First-principles data

As$_{14}$Au$_2$Te$_{19}$ (P1, no. 1), small pair separation
functional: HSE06
computed HOMO-LUMO gap: 0.000 eV

chalcopyrite AgAlSe2 (I-42d), Ga substituting for Ag, 1 in 8
functional: r2SCAN
computed widest DOS gap near the Fermi level E$_F$: 0.505 eV
computed HOMO-LUMO gap: 0.505 eV
measured: undoped AgAlSe2 (chalcopyrite, I-42d): band gap = 2.55 eV

Ga3NPSb (P3m1), (11-20) surface, 7.5 Å film
functional: HSE06
computed VBM–CBM gap: 0.95 eV

ZnPd$_4$Sr$_2$Si$_3$ (P$\bar{4}$m2, no. 115), Sb dopant on a Si site (4-fold site), site fraction 1/12
functional: r2SCAN+rVV10
D(E) averaged from about 0.4 eV below to about 0.4 eV above E$_F$: 0.458 states/eV per atom

Rb2NiAs2 (Cmcm), (100) surface, 10.2 Å film
functional: BEEF-vdW
work function Φ: 2.95 eV

La2Cu2O5 (Pbam), Gd substituting for La, 1 in 8
functional: r2SCAN
remark: doubtful: the cells may be in different spin or electronic states, so their differences needn't come from the stated change
substitution energy E$_{sub}$: 0.16 eV

GaScY (P4/nmm, no. 129), Zr dopant on an Y site, site fraction 1/8
functional: r2SCAN
D(E) averaged from about 0.4 eV below to about 0.4 eV above E$_F$: 1.031 states/eV per atom

Pd$_5$Ge (C2/m, no. 12), Ag dopant on a Pd site (next to 2 Ge and 9 Pd), site fraction 1/30
functional: BEEF-vdW
D(E) averaged from about 0.4 eV below to about 0.4 eV above E$_F$: 0.654 states/eV per atom

VLuO$_4$ (C2/c, no. 15)
functional: HSE12s
computed widest DOS gap near the Fermi level E$_F$: 4.647 eV
computed HOMO-LUMO gap: 4.647 eV
measured: VLuO4 (I41/amd): band gap = 3.76 eV (optical absorption)

IrNb$_2$Ta (P4$_2$/mmc, no. 131), neutral Ta vacancy, 32-atom simulation cell, with respect to the elemental phases
functional: r2SCAN
E$_{form}$: 3.39 eV

AlSeAt (C2/m, no. 12), neutral At self-interstitial, 36 atoms per supercell
functional: DD-PBE0
total spin moment per cell: 1 μ_B
maximum site-projected spin moment: 0.365 μ_B

HgCdSn$_2$S$_4$ (P2/m, no. 10)
functional: r2SCAN
V/N: 26.1 Å^3/atom

VMgO$_3$ (Cmcm, no. 63), (110) surface plane, thickness t = 9.3 Å
functional: N12-SX
E$_{vac}$ − E$_{CBM}$: 2.15 eV

HgAg$_2$SiSe$_2$Te$_2$ (Aem2, no. 39)
functional: r2SCAN
density: 6.179 g/cc
mean distance to the closest neighbouring atom: 2.509 angstrom
lattice parameter along the a axis: 8.859 angstrom
lattice constant b: 8.867 angstrom
length of lattice vector c: 11.73 angstrom
average distance from Ag to its 4 nearest neighbors: 2.742 angstrom

Cs2InBr5 (P4/mmm)
functional: r2SCAN
K$_0$: 11 GPa

WNb$_2$TaS$_8$ (Pmm2, no. 25), P dopant on a S site (next to 1 Nb and 2 Ta), site fraction 1/16
functional: r2SCAN+SOC
D(E) averaged from about 0.4 eV below to about 0.4 eV above E$_F$: 0.495 states/eV per atom